| compound | symmetry | case | method | remark | result | experimental value |
|---|---|---|---|---|---|---|
| HfCrO2 | P321 | - | LAK | - | net magnetic moment 0.56 μB/atom | - |
| beta-NaFeO2-type ZnGeN2 | - | +3% uniaxial strain along [010] | GGA-PBE | - | hole mass (harmonic mean over directions) 0.432 m_e; energy relative to the unstrained cell 7.368 meV/atom; uniaxial stress, positive in tension 6.787 GPa | - |
| ordered W0.75Mo0.25O3 | P4 | -2% uniaxial strain along [001] | GGA-PBE | - | energy relative to the unstrained cell 2.568 meV/atom; uniaxial stress, positive in tension -2.923 GPa | - |
| LaScO3 | P3m1 | - | GGA-PBEsol | - | static dielectric constant 23.7 | LaScO3 (Pnma): static permittivity 30 (298 K) |
| TiSnS4 | P-3m1 | - | PBE+D3(BJ) | - | volume 20.4 Å³/atom | - |
| orthorhombic GeS | - | - | rVV10 | - | calculated band gap 1.33 eV | band gap 1.77 eV (B16) |
| SnSrTi2O6 | Amm2 | - | MACE-MPA-0 (machine-learned potential) | - | volume 12.8 Å³/atom | - |
| GdPd2P2 | I4/mmm | on the lattice of CaPd2P2 | WC | - | density of states within about 0.2 eV of the Fermi level 0.368 states/eV per atom; spin polarisation near the Fermi level -17.45 %; largest spin moment on one atom 6.880 μB | - |
| GaAlS3 | Cc | -1.5% biaxial strain in the (001) plane | r2SCAN meta-GGA | - | mean electron effective mass 0.37 m_e | - |
| Zn4Se3S | P-43m | - | rev-vdW-DF2 | - | lowest optical phonon at the zone centre (negative if imaginary) 74.14 cm⁻¹ | - |
| Sr3V2ReO9 | C2 | - | PBE+U | - | lattice constant a 9.700 Å; lattice constant b 5.630 Å; lattice constant c 6.894 Å; β of the conventional cell 90.30 ° | - |
| HfPtSe2Te2 | Pm | -1.5% biaxial strain in the (100) plane | PBE+D3(BJ) | - | volume 24.1 Å³/atom | - |
| Ag2Cu3AuSn2 | Pm | +0.5% biaxial strain in the (001) plane | DFT-LDA | - | density of states within about 0.2 eV of the Fermi level 0.270 states/eV per atom; energy relative to the unstrained cell 0.375 meV/atom; mean in-plane stress, positive in tension 0.758 GPa | - |
| MgCdZn2O4 | P3m1 | at 8 GPa | GW (G0W0 from PBE) | - | calculated smallest direct gap 1.528 eV | - |
| Hg4Sb | R-3m | at 3 GPa | GGA-PBEsol | - | density of states within about 0.2 eV of the Fermi level 0.364 states/eV per atom | - |
| Ag2Ge2O3 | R-3m | at 4.5 GPa | GGA-PBEsol | - | change in volume -4.538 % | - |
| WSSe | P-3m1 | +1% uniaxial strain along [11-20] | PBE+D3(BJ) | - | volume 18.7 Å³/atom | - |
| SnO | Fm-3m | - | rev-vdW-DF2 | - | volume 17.1 Å³/atom | SnO (P4/nmm): volume 18.13 Å³/atom (296 K, diffraction) |
| ordered AlAs0.75P0.25 | P-43m | - | GGA-PBE | - | lowest optical phonon at the zone centre (negative if imaginary) 99.86 cm⁻¹; mean electronic relative permittivity 9.151 | - |
| Li3AgCl4 | R-3m | - | GGA-PBEsol | - | density 3.240 g/cm³; mean distance to the nearest neighbour 2.567 Å; lattice constant a 3.636 Å; lattice constant c 36.32 Å; mean distance from the Cl site to its first shell of neighbours 2.548 Å | - |
| TaCo7 | P4/mmm | - | PET-OMat-S (machine-learned potential) | - | shear modulus (Hill average) 100.1 GPa; Young's modulus (Hill average) 255.4 GPa; elastic constant C11 280.4 GPa; elastic constant C12 153.2 GPa; elastic constant C13 148.6 GPa; elastic constant C33 252.3 GPa | - |
| parascandolaite (KMgF3) | - | - | GGA-PBEsol | - | lowest optical phonon at the zone centre (negative if imaginary) 143.8 cm⁻¹; mean electronic relative permittivity 2.116; long-wavelength refractive index (mean over directions) 1.455; birefringence (extraordinary less ordinary index) 0.000 | electronic permittivity 1.85 (single crystal, infrared reflectivity at room temperature), refractive index 1.392 (at 589 nm) |
| wurtzite BP | P63mc | - | r2SCAN meta-GGA | - | shear modulus (Hill average) 174.0 GPa; Young's modulus (Hill average) 389.2 GPa; elastic constant C11 426.8 GPa; elastic constant C12 57.77 GPa; elastic constant C13 20.99 GPa | BP (F-43m): shear modulus 157 GPa (polycrystal, derived from nanoindentation modulus and X-ray bulk modulus), Young's modulus 362 GPa (polycrystal, nanoindentation) |
| ordered In0.5Ga0.5Se | R3m | at 6 GPa | rVV10 | - | volume 24.5 Å³/atom | - |
| ordered Ti0.5Hf0.5 | R-3m | - | GGA-PBEsol | - | calculated band gap 0.00 eV | - |
| BaSrHfSnO6 | Pmmm | - | r2SCAN meta-GGA | without LO-TO splitting | highest zone-center phonon frequency 795 cm-1 | - |
| CaOsS3 | Pm-3m | - | GGA-PBE | - | density 5.170 g/cm³; mean distance to the nearest neighbour 2.553 Å; lattice constant a 4.716 Å; shortest distance from Os to another atom 2.358 Å | - |
| La2FeTiO6 | P4/mmm | - | r2SCAN meta-GGA | - | calculated band gap 0.00 eV | - |
| PbSiO3 | Pm-3m | on the lattice of PbGeO3 | MACE-MPA-0 (machine-learned potential) | - | bulk modulus 119 GPa | unstrained PbSiO3 (P2/c): bulk modulus 52 GPa (synchrotron X-ray diffraction in a diamond anvil cell with helium) |
| Si5C3 | P-43m | -1.5% biaxial strain in the (001) plane | PET-OMat-S (machine-learned potential) | - | lowest optical phonon at the zone centre (negative if imaginary) 250.3 cm⁻¹ | - |
| ordered Ga0.5Al0.5Sb | R3m | - | PET-OMat-S (machine-learned potential) | - | volume 30.1 Å³/atom | - |
| ordered In0.75Al0.25P | Pmmm | - | GGA-PBEsol | - | density of states within about 0.2 eV of the Fermi level 0.319 states/eV per atom | - |